Comparing methods with experiment: longitudinal speed of sound

2H-MoS2 (P63/mmc): lab: 3.9 km/s (molybdenite) | calculated: r²SCAN+rVV10 4.52 km/s
antifluorite Be2B: lab: 12.7 km/s (ceramic, contains BeO and BeB2 impurities, some porosity); 12 km/s (ceramic, ultrasonic velocity) | calculated: PBE 12.17 km/s; PET-OMAD-S (machine-learned potential) 12.52 km/s; r2SCAN 12.4 km/s; PBEsol 12.19 km/s
CrGeTe3 (R-3): lab: 2.722 km/s (polycrystal); 3.206 km/s (polycrystal) | calculated: r²SCAN+rVV10 3.06 km/s
cubic Ho2O3: lab: 5.139 km/s (Mn2O3 type, polycrystal, 298 K, resonance) | calculated: r2SCAN 5.42 km/s